Simulation summary

| Compound | Space group | System | Theory | Remark | Result | measured |
|---|---|---|---|---|---|---|
| Ag9CuIn2Sn4 | Cm | - | PBEsol | - | lattice constant a 10.61 angstrom; b 9.646 angstrom; c lattice constant 5.931 angstrom; density 9.522 g/cm³; average nearest-neighbor distance ⟨dNN⟩ 2.856 angstrom; conventional unit-cell parameter β 92.21 deg | - |
| ordered Sn0.5Ge0.5Se0.5Te0.5 | Pmn21 | +2% axial strain in the [001] direction | rev-vdW-DF2 | - | lattice constant a 4.169 angstrom; b 11.76 angstrom; c lattice constant 4.561 angstrom; density 5.909 g/cm³; average nearest-neighbor distance ⟨dNN⟩ 2.768 angstrom; shortest Sn–neighbor distance in the first coordination shell 2.764 angstrom | - |
| ReCl6 | R-3 | under 2 GPa | r2SCAN+rVV10 | - | lattice constant a 5.774 angstrom; c lattice constant 15.85 angstrom; density 4.342 g/cm³; average nearest-neighbor distance ⟨dNN⟩ 2.277 angstrom; shortest Re–neighbor distance in the first coordination shell 2.277 angstrom; maximum first-shell bond length around rhenium 2.277 angstrom | - |
| Fe3MnPtNi | P4mm | -0.75% biaxial strain in the (001) plane | PBEsol | doubtful | lattice constant a 2.540 angstrom; c lattice constant 10.71 angstrom; density 11.45 g/cm³; average nearest-neighbor distance ⟨dNN⟩ 2.481 angstrom; shortest Ni–neighbor distance in the first coordination shell 2.479 angstrom; maximum first-shell bond length around nickel 2.540 angstrom | - |
| TaPb2CGe2 | P3m1 | under 1 GPa | PBE | - | lattice constant a 3.347 angstrom; c lattice constant 13.93 angstrom; density 9.247 g/cm³; average nearest-neighbor distance ⟨dNN⟩ 2.499 angstrom; shortest Pb–neighbor distance in the first coordination shell 2.309 angstrom; maximum first-shell bond length around lead 3.347 angstrom | - |
| LaTe3 | - | 2D form | PBEsol | - | lattice constant a 4.370 angstrom; average nearest-neighbor distance ⟨dNN⟩ 3.156 angstrom; distance between the outermost atomic planes 9.382 angstrom | - |
| InAuS3 | C2/c | biaxially strained by -1.2% in the (100) plane | PBE | - | lattice constant a 5.499 angstrom; b 11.97 angstrom; c lattice constant 7.323 angstrom; density 5.959 g/cm³; average nearest-neighbor distance ⟨dNN⟩ 2.422 angstrom; shortest In–neighbor distance in the first coordination shell 2.573 angstrom | - |
| Ba3SrNb2O9 | P63/mmc | -0.75% axial strain in the [1-100] direction | PBEsol | - | lattice constant a 5.957 angstrom; c lattice constant 15.91 angstrom; density 5.607 g/cm³; average nearest-neighbor distance ⟨dNN⟩ 2.149 angstrom; shortest O–neighbor distance in the first coordination shell 1.873 angstrom; maximum first-shell bond length around oxygen 2.153 angstrom | unstrained Ba3SrNb2O9 (P63/mmc): a = 6.064, c = 15.38 Å (diffraction) |
| 4H-Si | P63/mmc | - | PBEsol | - | lattice constant a 3.836 angstrom; c lattice constant 12.59 angstrom; density 2.326 g/cm³; average nearest-neighbor distance ⟨dNN⟩ 2.350 angstrom | a = 3.84, c = 12.59 Å (4H, single crystal, X-ray diffraction); Si (cubic, Fd-3m): density = 2.33 g/cm³ (298 K) |
| Cr3C2N | P-62m | - | PBE | doubtful | lattice constant a 4.678 angstrom; c lattice constant 2.595 angstrom; density 6.551 g/cm³; average nearest-neighbor distance ⟨dNN⟩ 2.025 angstrom; shortest Cr–neighbor distance in the first coordination shell 2.021 angstrom; maximum first-shell bond length around chromium 2.032 angstrom | - |
| Hf5CN4 | R-3m | +2% uniaxial strain along [0001] | PBEsol | - | lattice constant a 3.179 angstrom; c lattice constant 39.79 angstrom; density 13.74 g/cm³; average nearest-neighbor distance ⟨dNN⟩ 2.255 angstrom; shortest C–neighbor distance in the first coordination shell 2.259 angstrom; maximum first-shell bond length around carbon 2.259 angstrom | - |
| wurtzite AlAs | P63mc | biaxially strained by +2% in the (0001) plane | PBE | - | lattice constant a 4.125 angstrom; c lattice constant 6.590 angstrom; density 3.485 g/cm³; average nearest-neighbor distance ⟨dNN⟩ 2.494 angstrom; shortest As–neighbor distance in the first coordination shell 2.494 angstrom; maximum first-shell bond length around arsenic 2.512 angstrom | unstrained AlAs (sphalerite, F-43m): density = 3.732 g/cm³ (293 K, X-ray density) |
| Ge4SSeTe2 | Pm | at 3 GPa | rev-vdW-DF2 | doubtful | lattice constant a 4.352 angstrom; c lattice constant 10.82 angstrom; maximum first-shell bond length around tellurium 2.795 angstrom | - |
| ZnGeN2 | P21/c | - | PBEsol | - | lattice constant a 5.478 angstrom; b 6.374 angstrom; c lattice constant 5.471 angstrom; density 5.774 g/cm³; average nearest-neighbor distance ⟨dNN⟩ 1.890 angstrom; conventional unit-cell parameter β 91.16 deg | - |
| GeSc2Se2Te2 | I-4m2 | - | PBEsol | - | lattice constant a 5.598 angstrom; c lattice constant 11.43 angstrom; density 5.336 g/cm³; average nearest-neighbor distance ⟨dNN⟩ 2.771 angstrom; shortest Ge–neighbor distance in the first coordination shell 2.802 angstrom; maximum first-shell bond length around germanium 2.895 angstrom | - |
| HFeS2 | P-1 | under 6 GPa | PBEsol | - | lattice constant a 5.280 angstrom; b 5.334 angstrom; c lattice constant 7.723 angstrom; density 4.204 g/cm³; average nearest-neighbor distance ⟨dNN⟩ 1.844 angstrom; first-shell ⟨d⟩ at the S site 2.043 angstrom | - |
| Ag2AsO3F | C2/c | - | PBEsol | - | lattice constant a 9.767 angstrom; b 5.354 angstrom; c lattice constant 15.06 angstrom; density 6.063 g/cm³; average nearest-neighbor distance ⟨dNN⟩ 1.884 angstrom; conventional unit-cell parameter β 95.64 deg | - |
| LaLuO3 | P3m1 | - | PBE | - | lattice constant a 3.764 angstrom; c lattice constant 5.996 angstrom; density 8.168 g/cm³; shortest La–neighbor distance in the first coordination shell 2.349 angstrom | - |
| ordered Sn0.5Ge0.5O2 | Pmn21 | - | PBE | - | lattice constant a 3.082 angstrom; b 9.330 angstrom; c lattice constant 4.631 angstrom; density 6.367 g/cm³; average nearest-neighbor distance ⟨dNN⟩ 1.963 angstrom; shortest Sn–neighbor distance in the first coordination shell 2.038 angstrom | - |
| ordered CuIn0.5Al0.5O2 | P2/m | - | PBEsol | - | lattice constant a 5.409 angstrom; b 3.060 angstrom; c lattice constant 5.970 angstrom; density 5.881 g/cm³; average nearest-neighbor distance ⟨dNN⟩ 1.884 angstrom; conventional unit-cell parameter β 108.0 deg | - |
| AlGaB4N6 | Pm | -2% biaxial strain in the (001) plane | r²SCAN | - | lattice constant a 4.687 angstrom; b 2.710 angstrom; c lattice constant 6.867 angstrom; density 4.265 g/cm³; average nearest-neighbor distance ⟨dNN⟩ 1.587 angstrom; shortest N–neighbor distance in the first coordination shell 1.502 angstrom | - |
| MgSnO2 | Pm | under 2.5 GPa | PBE+D3(BJ) | - | lattice constant a 4.820 angstrom; b 3.423 angstrom; c lattice constant 10.89 angstrom; density 4.856 g/cm³; average nearest-neighbor distance ⟨dNN⟩ 2.031 angstrom; shortest O–neighbor distance in the first coordination shell 1.966 angstrom | - |
| K2Na2OI2 | I4/mmm | under 4 GPa | PBEsol | - | lattice constant a 4.918 angstrom; c lattice constant 15.03 angstrom; density 3.599 g/cm³; average nearest-neighbor distance ⟨dNN⟩ 2.482 angstrom; shortest I–neighbor distance in the first coordination shell 2.935 angstrom; maximum first-shell bond length around iodine 2.935 angstrom | - |
| ordered Hf0.5Ti0.5Ge | Pmma | -1.2% axial strain in the [001] direction | PBEsol | - | lattice constant a 7.585 angstrom; b 3.794 angstrom; c lattice constant 4.670 angstrom; density 9.184 g/cm³; average nearest-neighbor distance ⟨dNN⟩ 2.683 angstrom; shortest Ti–neighbor distance in the first coordination shell 2.683 angstrom | - |
| ordered K0.5Li0.5TaO3 | R32 | - | PBEsol | - | lattice constant a 5.490 angstrom; c lattice constant 13.74 angstrom; density 6.999 g/cm³; average nearest-neighbor distance ⟨dNN⟩ 2.071 angstrom; shortest Ta–neighbor distance in the first coordination shell 1.972 angstrom; maximum first-shell bond length around tantalum 1.998 angstrom | - |
| NbMoS2Se2 | P-6m2 | biaxially strained by -1.5% in the (0001) plane | PBE+D3(BJ) | - | lattice constant a 3.243 angstrom; c lattice constant 12.28 angstrom; density 6.101 g/cm³; average nearest-neighbor distance ⟨dNN⟩ 2.487 angstrom; shortest S–neighbor distance in the first coordination shell 2.453 angstrom; maximum first-shell bond length around sulfur 2.453 angstrom | - |
| Y8Fe5B12 | Imm2 | - | PBE | - | lattice constant a 3.638 angstrom; b 7.251 angstrom; c lattice constant 26.11 angstrom | - |
| GaAl5N3P3 | Cm | +1% biaxial strain in the (001) plane | PBEsol | - | lattice constant a 12.68 angstrom; b 3.513 angstrom; c lattice constant 8.432 angstrom; density 3.136 g/cm³; average nearest-neighbor distance ⟨dNN⟩ 2.061 angstrom; shortest P–neighbor distance in the first coordination shell 2.242 angstrom | - |
| Y4AsO4Cl | P2/m | +1% uniaxial strain along [010] | r²SCAN | - | lattice constant a 6.586 angstrom; b 3.878 angstrom; c lattice constant 6.767 angstrom; density 5.093 g/cm³; average nearest-neighbor distance ⟨dNN⟩ 2.381 angstrom; shortest Y–neighbor distance in the first coordination shell 2.231 angstrom | - |
| ordered Sn0.5Ge0.5 | Pmm2 | -3% axial strain in the [010] direction | PBE | - | lattice constant a 4.396 angstrom; b 4.259 angstrom; c lattice constant 12.59 angstrom; density 5.393 g/cm³; average nearest-neighbor distance ⟨dNN⟩ 2.642 angstrom; shortest Sn–neighbor distance in the first coordination shell 2.660 angstrom | - |
| ordered Sn0.1Si0.4Ge0.5 | I-4m2 | - | PBE | - | lattice constant a 4.041 angstrom; c lattice constant 28.62 angstrom; density 4.222 g/cm³; average nearest-neighbor distance ⟨dNN⟩ 2.458 angstrom; shortest Ge–neighbor distance in the first coordination shell 2.435 angstrom; maximum first-shell bond length around germanium 2.616 angstrom | - |
| 2H-GaAs | - | biaxially strained by +0.75% in the (0001) plane | PBEsol | - | lattice constant a 4.040 angstrom; c lattice constant 6.589 angstrom; density 5.157 g/cm³; average nearest-neighbor distance ⟨dNN⟩ 2.473 angstrom; shortest Ga–neighbor distance in the first coordination shell 2.473 angstrom; maximum first-shell bond length around gallium 2.474 angstrom | unstrained GaAs (P63mc): a = 3.989, c = 6.564 Å (powder); unstrained GaAs (zincblende, F-43m): density = 5.316 g/cm³ (300 K) |